{"compound": "Ca3RhCu", "space_group": "P2_1/m, monoclinic", "system": "+1.6% biaxial strain in the (100) plane", "method": "optPBE-vdW", "remark": "doubtful", "N(E) within ~0.2 eV of EF [states/eV per atom]": 0.380}
{"compound": "Zr2IrCo3Si4", "space_group": "P-4m2", "method": "PET-OMat-S (machine-learned potential)", "lowest zone-center optical phonon frequency (negative if imaginary) [cm^-1]": 77.15}
{"compound": "B20 RuGe", "space_group": "P213", "system": "-0.75% uniaxial strain along [001]", "method": "DFT-LDA", "strong-absorption edge at α = 10 × 10⁴ cm⁻¹ [eV]": 0.296, "optical reflectivity at a wavelength of 589 nm [%]": 54.98, "real part of the complex refractive index at 589 nm": 4.545, "extinction coefficient k at 589 nm": 3.104, "real part of the complex refractive index at 193 nm": 2.596, "extinction coefficient k at 193 nm": 2.866}
{"compound": "SrInVF6", "space_group": "P312, trigonal", "method": "SevenNet-l3i5 (machine-learned potential)", "bulk modulus B [GPa]": 23}
{"compound": "C8H6Cl4", "space_group": "P-1", "system": "on the lattice of C8H6Br4", "method": "EV93", "remark": "doubtful", "CBM effective mass [m_e]": 3.47}
{"compound": "Zr2Ni4GaSb", "space_group": "P-3m1, trigonal", "system": "+2% uniaxial strain along [1-100]", "method": "r2SCAN meta-GGA", "average Poisson strain [%]": -0.624}
{"compound": "Pt2Au3", "space_group": "R-3m, rhombohedral", "method": "DFT (PBEsol)", "N(E) within ~0.2 eV of EF [states/eV per atom]": 0.452}
{"compound": "Cu2HgSnSeTe3", "space_group": "Cm, monoclinic", "method": "DFT (PBEsol)", "cell volume per atom [Å^3/atom]": 28.1}
{"compound": "Ag3Pd2Sn", "space_group": "C2, monoclinic", "system": "at 10 GPa", "method": "HSE06 hybrid DFT", "theoretical band gap Eg [eV]": 0.00}
{"compound": "Au2Ag6Bi", "space_group": "Immm, orthorhombic", "system": "+2.25% shear strain between [100] and [001]", "method": "MS-PBEl", "theoretical band gap Eg [eV]": 0.00}
{"compound": "TiSSe", "space_group": "I212121", "method": "WC", "directionally averaged hole effective mass (harmonic mean) [m_e]": 0.763}
{"compound": "Se (selenium)", "space_group": "C222_1, orthorhombic", "method": "TASK", "theoretical band gap Eg [eV]": 1.45, "measured": "Se (P3121): band gap = 1.79 eV"}
{"compound": "TiMoNiRu5", "space_group": "Pmm2, orthorhombic", "method": "r2SCAN meta-GGA", "N(E) within ~0.2 eV of EF [states/eV per atom]": 0.845}
{"compound": "cubic BaFeO3", "space_group": "Pm-3m", "system": "+1.2% uniaxial strain along [111]", "method": "PBEsol+DMFT", "maximum dynamically screened moment of a d shell in the paramagnetic state [μ_B]": 3.821, "maximum instantaneous local moment of a d shell [μ_B]": 3.975}
{"compound": "Pb4SnS3Se2", "space_group": "I4/mmm, tetragonal", "system": "-2% uniaxial strain along [110]", "method": "r2SCAN meta-GGA", "cell volume per atom [Å^3/atom]": 27.0}
{"compound": "Ni3FePt4", "space_group": "P4/mmm, tetragonal", "method": "PET-OMat-S (machine-learned potential)", "bulk modulus B [GPa]": 180}
{"compound": "Sr4MgS5", "space_group": "I4/mmm, tetragonal", "method": "r2SCAN meta-GGA", "cell volume per atom [Å^3/atom]": 25.9}
{"compound": "BaZrO3 (barium zirconate)", "space_group": "I4/mcm, tetragonal", "system": "+4.5% shear strain between [110] and [001]", "method": "HSE06 hybrid DFT", "theoretical direct gap Eg,dir [eV]": 4.570, "strain energy per atom [meV atom⁻¹]": 8.560, "shear stress σs [GPa]": 4.151, "measured": "unstrained BaZrO3 (cubic perovskite, Pm-3m): smallest direct gap = 5.3 eV (Gamma-Gamma)"}
{"compound": "BaSrSbBr", "space_group": "R3m, rhombohedral", "method": "DFT (PBEsol)", "E_form [eV/atom]": -1.55}
{"compound": "Tl2CdSiS4", "space_group": "I-42m, tetragonal", "method": "DFT (PBEsol)", "remark": "without LO-TO splitting", "highest Γ-point phonon frequency [cm^-1]": 485}
{"compound": "IrAg7", "space_group": "Fm-3m, cubic", "method": "HLE17", "N(E) within ~0.2 eV of EF [states/eV per atom]": 0.295}
{"compound": "Mo2W2S7Te", "space_group": "P3m1, trigonal", "system": "+0.8% uniaxial strain along [11-20]", "method": "r²SCAN+D3(BJ)", "CBM effective mass [m_e]": 0.42}
{"compound": "Mg2La2Sb2N", "space_group": "I4/mmm, tetragonal", "method": "DFT (PBEsol)", "lowest zone-center optical phonon frequency (negative if imaginary) [cm^-1]": 71.05}
{"compound": "CsRhS2", "space_group": "R-3m, rhombohedral", "method": "DFT-LDA", "E_form [eV/atom]": -1.09}
{"compound": "WTa2Mo2C5", "space_group": "R3m, rhombohedral", "method": "PET-OMAD-S (machine-learned potential)", "polycrystalline shear modulus in the Voigt-Reuss-Hill approximation [GPa]": 137.6, "aggregate Young's modulus Y (VRH) [GPa]": 361.7, "elastic stiffness coefficient c11 [GPa]": 494.1, "elastic stiffness coefficient c12 [GPa]": 220.2, "elastic stiffness coefficient c13 [GPa]": 261.0, "elastic stiffness coefficient c33 [GPa]": 450.1}
{"compound": "Pb2Sn2SeS3", "space_group": "Cmmm, orthorhombic", "system": "+1% uniaxial strain along [001]", "method": "HSE06 hybrid DFT", "cell volume per atom [Å^3/atom]": 26.2}
{"compound": "AgAu2CuIn2", "space_group": "P3m1", "method": "DFT (PBEsol)", "E_form [eV/atom]": -0.03}
{"compound": "Ni2AgS4", "space_group": "P2/m, monoclinic", "system": "at 9 GPa", "method": "PET-OMAD-S (machine-learned potential)", "cell volume per atom [Å^3/atom]": 15.0}
{"compound": "khatyrkite (Al2Cu)", "method": "HSE06 hybrid DFT", "cell volume per atom [Å^3/atom]": 14.8, "measured": "volume = 14.96 Å³/atom (diffraction)"}
{"compound": "LiAgAlGaS4", "space_group": "I-4", "method": "r2SCAN meta-GGA", "cell volume per atom [Å^3/atom]": 20.7}
{"compound": "Ba2LiO2F", "space_group": "R-3m, rhombohedral", "method": "TASK", "theoretical direct gap Eg,dir [eV]": 5.969}
{"compound": "Mn2CSb", "space_group": "P6_3/mmc, hexagonal", "method": "OFR2", "magnetic moment per atom [Bohr magnetons per atom]": 1.17}